How well do first-principles methods describe CeCuAl (P-62m)?

### Lattice constant a
| source | value | notes |
|---|---|---|
| PBEsol | 6.833 Å | calculated |
| measured | 7.176 Å | - |

### Lattice constant c
| source | value | notes |
|---|---|---|
| PBEsol | 4.218 Å | calculated |
| measured | 4.198 Å | - |